First-principles data

| compound | space group | system | experimental value | method | remark | result |
|---|---|---|---|---|---|---|
| MoSSe | - | two-dimensional crystal | - | DFT-LDA | - | average in-plane Young's modulus of the sheet 128.2 N/m |
| vacancy-ordered double perovskite cesium tin(IV) chloride | - | - | a = 10.37 Å (K2PtCl6 type (J1_1)) | GGA-PBEsol | - | lattice parameter a 10.35 Å; ρ 3.582 g/cc; mean NN distance 2.719 Å; shortest Cl–neighbor distance in the first coordination shell 2.451 Å; longest Cl–neighbour distance in the first coordination sphere 2.451 Å |
| cubic CaTiO3 | Pm-3m | - | CaTiO3 (Pnma): band gap 3.2 eV (powder, 295 K, UV-vis absorption) | DFT-LDA | - | calculated E_g 1.80 eV |
| SnSi2C3 | P3m1 | - | - | GGA-PBE | - | elastic stiffness constant C13 59.42 GPa; elastic stiffness constant C33 431.6 GPa; elastic stiffness constant C44 110.4 GPa |
| B2 AuZn | Pm-3m, no. 221 | biaxially strained by -3.6% in the (001) plane, cell otherwise fixed | - | SevenNet-0 (machine-learned potential) | without LO-TO splitting | highest-frequency Γ mode without LO–TO splitting 140 cm⁻¹ |
| Mn3Fe9Co4 | Pmmm, no. 47 | - | - | MEAM (force field) | - | lowest zone-center optical phonon frequency (negative if imaginary) 81.37 cm⁻¹ |
| chromium mononitride | I4/mmm, no. 139 | external pressure of 10 GPa | CrN (Fm-3m) at ambient pressure: volume 8.92 Å³/atom (diffraction) | GGA-PBEsol | - | mean atomic volume 8.2 Å³/atom |
| LiZn3B | P6/mmm | at 6 GPa | - | GGA-PBE | doubtful | D(E) averaged from about 0.2 eV below to about 0.2 eV above E_F 0.237 states/eV per atom |
| Li2TaAsO6 | R3, no. 146 | biaxially strained by +1.2% in the (0001) plane | - | GGA-PBE | - | orientationally averaged effective hole mass (harmonic average) 2.450 mₑ; strain energy 2.338 meV/atom; mean biaxial stress (tension positive) 3.135 GPa |
| HfSTe | - | two-dimensional crystal, biaxial in-plane strain ε = +0.5% | - | GGA-PBE | - | lowest zone-center optical phonon frequency (negative if imaginary) 85.62 cm⁻¹ |
| Hf2Ti2S4TeSe3 | - | sheet, -0.75% uniaxial strain along a shortest lattice vector | - | r2SCAN meta-GGA | doubtful | E_vac − E_CBM 5.41 eV |
| HfNbTi2O8 | Cmm2, no. 35 | shear strain of +1.5% between the [100] and [001] directions | - | GGA-PBEsol | - | maximum spin magnetic moment on a single atom 0.218 μB; strain energy 0.893 meV/atom; τ 1.737 GPa |
| NiTi2 | Fm-3m, no. 225 | - | - | RPBE | - | lowest zone-center optical phonon frequency (negative if imaginary) 216.2 cm⁻¹ |
| BaNi2As2 | C2/m | - | - | GGA-PBE | - | mean atomic volume 20.5 Å³/atom |
| ZrSSe | - | two-dimensional crystal, same cell size and shape as SnSSe | - | MACE-MPA-0 (machine-learned potential) | - | lowest zone-center optical phonon frequency (negative if imaginary) 116.6 cm⁻¹ |
| Sc5Al3N8 | P3m1 | - | - | PET-MAD-S 1.6 (machine-learned potential) | without LO-TO splitting | highest-frequency Γ mode without LO–TO splitting 787 cm⁻¹ |
| rock-salt ZrN | Fm-3m | +3% uniaxial strain along [111] | unstrained ZrN (fcc, Fm-3m): density 7.32 g/cm³; unstrained ZrN (rock salt, Fm-3m): a = 4.61 Å | GGA-PBEsol | - | lattice parameter a 4.572 Å; ρ 7.322 g/cc; mean NN distance 2.286 Å; shortest N–neighbor distance in the first coordination shell 2.286 Å; longest N–neighbour distance in the first coordination sphere 2.286 Å; strain averaged over the two transverse directions -0.854 % |
| Ni3Pd | Pm-3m | on the lattice of PdPt3 | - | GGA-PBEsol | - | mean NN distance 2.760 Å; average of the 12 shortest interatomic distances from the Ni site 2.760 Å |
| Fe2Pt2PdNi3 | Pmm2 | - | - | EAM (force field) | - | G_H 53.42 GPa; E_VRH 146.1 GPa |
| bismuth indate | R32, no. 155 | shear strain of +1.5% between the [1-100] and [11-20] directions | - | GGA-PBEsol | - | strain energy 0.497 meV/atom; τ 0.730 GPa |
| GaTaAs2Br2 | Pm | at 1.5 GPa | - | HSE06 hybrid DFT | - | calculated E_g^dir 1.117 eV |
| In3GaTeSe3 | P3m1, no. 156 | external pressure of 0.5 GPa | - | PBE+D3(BJ) | - | lattice parameter a 4.018 Å; c-axis lattice parameter 16.62 Å; ρ 5.564 g/cc; mean NN distance 2.643 Å; shortest Te–neighbor distance in the first coordination shell 2.793 Å; longest Te–neighbour distance in the first coordination sphere 2.793 Å |
| SnC7 | P-43m, no. 215 | - | - | PBE0@PBE | - | calculated E_g 3.07 eV |
| MoPI | P-6m2, no. 187 | external pressure of 4 GPa | - | DFT-LDA | - | D(E) averaged from about 0.2 eV below to about 0.2 eV above E_F 0.662 states/eV per atom |